| crystal | symmetry | method | remark | highest-frequency Γ mode without LO–TO splitting [cm⁻¹] | experiment |
|---|---|---|---|---|---|
| BiScAl₂O₆ | P2₁/c | DFT-PBEsol | without LO-TO splitting | 820 | - |
| GeSi₅ | Pmma | DFT-r2SCAN | without LO-TO splitting | 507 | - |
| HfZrS₃Se | P3m1 | r²SCAN+rVV10 | without LO-TO splitting | 336 | - |
| SrTiO3 | P4mm | DFT-PBEsol | without LO-TO splitting | 545 | SrTiO3 (cubic perovskite, Pm-3m): highest zone-centre phonon 544 cm⁻¹ (single crystal, 300 K, infrared ellipsometry) |
| Sn₂ZnS₂Se | Imm2 | PET-OMat-S (machine-learned potential) | without LO-TO splitting | 240 | - |
| Al₆PAs₅ | P3m1 | GFN1-xTB (tight binding) | without LO-TO splitting | 420 | - |
| CaZn5O6 | R3 | DFT-PBEsol | without LO-TO splitting | 579 | - |
| CSi3 | P3m1 | GFN1-xTB (tight binding) | without LO-TO splitting | 631 | - |